Calculated properties

In$_3$AsSb$_2$ in P3m1, No. 156 by PET-OMAD-S (machine-learned potential) → compression modulus 45 GPa
Au3Cu in Pm-3m, +2% uniaxial strain along [001], other dimensions held by DFT (PBEsol) (remark: doubtful) → average DOS within approximately ±0.2 eV of the Fermi level 0.323 states/eV per atom
CsYF$_4$ in R-3m, No. 166 by DFT (PBE) (remark: doubtful: it includes the strain energy of another functional's geometry) → ΔH$_f$ -3.66 eV atom⁻¹
Zr$_3$Se$_2$S$_4$ in P-1, No. 2, under biaxial strain of -0.5% in the (001) plane by PBE+D3(BJ) → computed minimum direct band gap 1.012 eV
In$_2$Ga$_3$AlN$_6$ in Cm, No. 8 by DFT (PBE) → length of lattice vector a 12.29 Å, b-axis lattice constant 3.307 Å, c-axis length 7.866 Å, crystal density 5.911 g/cm3, mean nearest-neighbour distance 1.979 Å, ∠(a, c) of the conventional cell 105.0 degrees
Mo in Im-3m, at 4 GPa by DFT-LDA → average DOS within approximately ±0.2 eV of the Fermi level 0.618 states/eV per atom, average v$_F$ 8.155 10⁵ m/s
TiSi$_2$O$_6$ in C2, No. 5 by DFT (PBEsol) → ε$_s$ 5.6
ZrSiC$_2$ in P6$_3$mc, No. 186 by PET-OMat-S (machine-learned potential) → lowest Γ-point phonon frequency excluding acoustic modes (imaginary reported as negative) 52.92 cm⁻¹
simple cubic Si, under an applied pressure of 10 GPa by r2SCAN meta-GGA → V/N 14.9 A^3/atom [lab value: Si (Fd-3m) at ambient pressure: volume = 20.02 Å³/atom (diffraction)]
TaV$_5$C$_4$Si$_2$ in P-3m1, No. 164 by PET-OMat-S (machine-learned potential) → V/N 11.0 A^3/atom
KCu2VSe4 in Ama2, -2% biaxial strain in the (100) plane by DFT (PBE) → V/N 25.1 A^3/atom [lab value: unstrained KCu2VSe4 (Ama2): volume = 24.37 Å³/atom (293 K, diffraction)]
Al6PAs5 in Pm by r2SCAN meta-GGA → shortest center-to-vertex distance in the Al coordination polyhedron 2.382 Å, longest Al–neighbour distance in the first coordination sphere 2.469 Å
L12 MnNi3 in Pm-3m by PW91 → average DOS within approximately ±0.2 eV of the Fermi level 0.918 states/eV per atom, average v$_F$ 2.872 10⁵ m/s, near-E$_F$ spin polarization -1.71 %, maximum spin magnetic moment on a single atom 3.234 μB [lab value: ordered moment = 3.18 μB (Cu3Au type, ordered, for Mn, 298 K, neutron diffraction)]
ZrPtSe$_4$ in P2/c, No. 13, under biaxial strain of +0.5% in the (100) plane by PBE+D3(BJ) → computed minimum direct band gap 0.403 eV
Pb$_2$HfTiO$_6$ in P4mm, No. 99 by PW91 → V/N 13.7 A^3/atom
Mg$_3$ZnO$_4$ in R-3m, No. 166, under an applied pressure of 6 GPa by DFT (PBEsol) → V/N 9.1 A^3/atom